Simulation summary

* V₂CN [P3m1, trigonal]: DFT-HSE06 calculated band gap 0.00 eV
* infinite-layer LaNiO₂, -2.4% biaxial strain in the (001) plane: PBEsol+DMFT largest local d moment surviving at long times in the paramagnet 0.632 μ_B, maximum equal-time d-shell moment 1.081 μ_B, mass enhancement factor 5.767
* MgSc2Pd3 [P4/mmm]: DFT-PBEsol lowest optical phonon frequency at Γ (imaginary shown as negative) 84.55 1/cm
* AlB3N2As2 [Cmm2]: DFT-PBEsol DOS within ~0.4 eV of E_F 0.223 states/eV per atom, max. Γ phonon freq. (computed cell) 847.5 1/cm
* Ta₂VB₄ [Immm, orthorhombic]: DFT-PBEsol (remark: without LO-TO splitting) highest-frequency Γ mode without LO–TO splitting 935 1/cm
* SnB2ZrS3O3 [P1]: MACE-MPA-0 (machine-learned potential) bulk modulus B 34 GPa
* MgCa₂Pt₂ [Immm, orthorhombic]: DFT-r2SCAN calculated band gap 0.00 eV
* MnFeB₂ [Amm2, orthorhombic], +4.5% biaxial strain in the (001) plane, other dimensions held: DFT-PBEsol magnetic moment 0.81 μB per atom; vs experiment: unstrained MnFeB2 (alloy, Pnma): saturation moment per atom 0.6816 μB (magnetometry)
* PtAgCu [P3m1, trigonal]: r²SCAN+D3(BJ) basal-plane ρλ 7.723 10⁻¹⁶ Ω m², ρ × λ parallel to the c axis 13.37 10⁻¹⁶ Ω m²
* Cu₂CdSnSe₃Te [Cm, monoclinic], -1% biaxial strain in the (010) plane: DFT-r2SCAN a-axis lattice constant 8.347 Å, b 8.480 Å, cell length c 7.110 Å, D_calc 5.853 g cm⁻³, ⟨d_NN⟩ 2.485 Å, shortest Sn–neighbor distance in the first coordination shell 2.581 Å
* beta-Co2As2O7 [C2/m], at 5 GPa: SevenNet-0 (machine-learned potential) lowest optical phonon frequency at Γ (imaginary shown as negative) -98.13 1/cm
* SrAgCuSi₂ [I4̄m2, tetragonal]: r²SCAN+SOC DOS within ~0.2 eV of E_F 0.303 states/eV per atom
* Sb₂OSe₂ [Cmc2₁, orthorhombic]: vdW-DF2 cell volume per atom 27.2 Å³/atom
* Al₄PAs₂Sb [I4̄2m, tetragonal], +3% uniaxial strain along [100], other dimensions held: DFT-r2SCAN (remark: without LO-TO splitting) highest-frequency Γ mode without LO–TO splitting 392 1/cm
* TiGa₂Al [I4/mmm, tetragonal]: DFT-PBEsol intrinsic resistivity at 300 K 11.7 μΩ-cm
* Ba₂SrMgS₄ [P2/m, monoclinic]: DFT-PBEsol hole effective mass m_h* harmonically averaged over directions 0.509 mₑ, modulus of rigidity (Hill average) 27.08 GPa, VRH-averaged elastic modulus E 69.28 GPa, Poisson's ratio (Hill) 0.279, polycrystalline P-wave velocity 4.699 km s⁻¹